DFT results

We ran r2SCAN on KVO3·H2O in Pna21 and found that its volume per atom is 12.5 Å³ per atom.

When As2Cr2CuS4 in P3m1 is calculated with r2SCAN, the volume per atom is 18.4 Å³ per atom.

We ran r2SCAN on As4KSc5Te2 in P-3m1 and found that its volume per atom is 23.9 Å³ per atom.

We ran r2SCAN on Al2CoFe in Fm-3m (spin-restricted) and found that its volume per atom is 11.4 Å³ per atom.

When Bi10CsNb20Ta35 in P4/m is calculated with r2SCAN, the volume per atom is 22.5 Å³ per atom.

We ran r2SCAN+rVV10 on LaSe2Tl in R-3m and found that its volume per atom is 31.7 Å³ per atom.

When Al2SnTe4 in I422 is calculated with r2SCAN+rVV10, the volume per atom is 31.2 Å³ per atom.

When AsBF4Hg3S in P3m1 is calculated with r2SCAN+rVV10, the volume per atom is 18.9 Å³ per atom.

When BeSiP2 in I-42d is calculated with r2SCAN+rVV10, the volume per atom is 16.6 Å³ per atom.

When LaPt12 in I4/mmm is calculated with r2SCAN, the volume per atom is 17.0 Å³ per atom.

When AsInMgTe in R3m is calculated with r2SCAN+rVV10, the volume per atom is 30.5 Å³ per atom.

We ran r2SCAN on AuO3Y in Pbcm and found that its volume per atom is 13.4 Å³ per atom.

When GeO6Sn2 in P42/mnm is calculated with r2SCAN, the volume per atom is 11.1 Å³ per atom.

When LaNbO4 (C2/c) is measured, the volume is 13.95 Å³/atom (diffraction). We ran r2SCAN+rVV10 on fergusonite LaNbO4 in C2/c and found that its volume per atom is 13.8 Å³ per atom.

When NiO6Sr2Ta in I4/m is calculated with r2SCAN, the volume per atom is 12.0 Å³ per atom.

When AsGeSi4 in R-3m is calculated with r2SCAN+D4, the volume per atom is 20.1 Å³ per atom.

We ran r2SCAN on Ca7Mg2Se5Te4 in Imm2 and found that its volume per atom is 27.6 Å³ per atom.

When AgBaCuSe4Si in I-4 is calculated with HSEsol, the volume per atom is 24.3 Å³ per atom.

When N48W31 in P-31m is calculated with r2SCAN, the volume per atom is 11.0 Å³ per atom.

We ran r2SCAN on Pt5Sn5Ta4 in I-4 and found that its volume per atom is 21.5 Å³ per atom.

We ran r2SCAN on CaO12Sn3Ti4 in P-1 and found that its volume per atom is 14.4 Å³ per atom.

We ran r2SCAN on Al3BC3 in Imm2 and found that its volume per atom is 10.2 Å³ per atom.

When Ge4Zr5 in P1 is calculated with r2SCAN, the volume per atom is 19.9 Å³ per atom.

We ran r2SCAN+rVV10 on CaNa6O16S4 in P-1 and found that its volume per atom is 12.4 Å³ per atom.

When AgNaPd6 in P63/mmc is calculated with r2SCAN, the volume per atom is 15.5 Å³ per atom.

We ran r2SCAN on CdI2Se3 in P-1 and found that its volume per atom is 36.4 Å³ per atom.

We ran r2SCAN+U on BiCr8TiSn7As7O48 in C2 and found that its volume per atom is 10.5 Å³ per atom.

We ran r2SCAN on AlMg9 in P-6m2 and found that its volume per atom is 21.7 Å³ per atom.

We ran HSEsol on Ag5Al5BeCdTe12 in C2 and found that its volume per atom is 29.3 Å³ per atom.

We ran r2SCAN+rVV10 on MgP4Se8Zn13 in P-42m and found that its volume per atom is 20.8 Å³ per atom.

We ran HSE06 on Ba4PdSe5 in I4/m and found that its volume per atom is 32.9 Å³ per atom.

When C3VW2 in P63/mmc is calculated with r2SCAN, the volume per atom is 9.9 Å³ per atom.